{"formula": "Heusler SnTiPd₂", "xc": "PBE+D3", "net magnetic moment μ [μB/atom]": 0.00}
{"formula": "orthorhombic thorium sesquisulfide", "sg": "Pnma, No. 62", "xc": "HSE06+D3", "net magnetic moment μ [μB/atom]": 0.00}
{"formula": "orthorhombic gadolinium scandate", "sg": "Pnma, No. 62", "xc": "optB86b-vdW", "remark": "in its own antiferromagnetic order", "net magnetic moment μ [μB/atom]": 0.00}
{"formula": "trigonal Cu₃MgO₆H₆Cl₂", "sg": "P-3m1, No. 164", "xc": "HSE06+D3", "net magnetic moment μ [μB/atom]": 0.17}
{"formula": "orthorhombic Mn₃B₄", "sg": "Immm, No. 71", "xc": "RPBE", "net magnetic moment μ [μB/atom]": 0.32}
{"formula": "hcp holmium", "sg": "P6₃/mmc, No. 194", "xc": "optB88-vdW", "remark": "4f moments left out", "net magnetic moment μ [μB/atom]": 0.00, "lab value": "saturation moment per atom = 10.3 μB"}
{"formula": "Na2Ti2As2O", "sg": "I4/mmm", "xc": "LDA", "net magnetic moment μ [μB/atom]": 0.00}
{"formula": "MgCu2-type Fe₂Y", "xc": "BLYP", "net magnetic moment μ [μB/atom]": 1.11, "lab value": "saturation moment per atom = 0.9667 μB (4.2 K, saturation magnetization)"}
{"formula": "cubic Laves phase V₂Hf", "xc": "SCAN", "remark": "in its own antiferromagnetic order", "net magnetic moment μ [μB/atom]": 0.00}
{"formula": "orthorhombic cobalt gallate", "sg": "Imma, No. 74", "xc": "PBE+D3", "remark": "D3 may have made this false; in its own antiferromagnetic order", "net magnetic moment μ [μB/atom]": 0.00}
{"formula": "hexagonal Mn₃Ge", "sg": "P6₃/mmc, No. 194", "xc": "r²SCANh", "net magnetic moment μ [μB/atom]": 0.99, "lab value": "Mn3Ge (D0_22, I4/mmm): saturation moment per atom = 0.23 μB (298 K, composition Mn3.4Ge)"}
{"formula": "paramelaconite (Cu₄O₃)", "xc": "vdW-DF-cx", "remark": "in its own antiferromagnetic order", "net magnetic moment μ [μB/atom]": 0.00}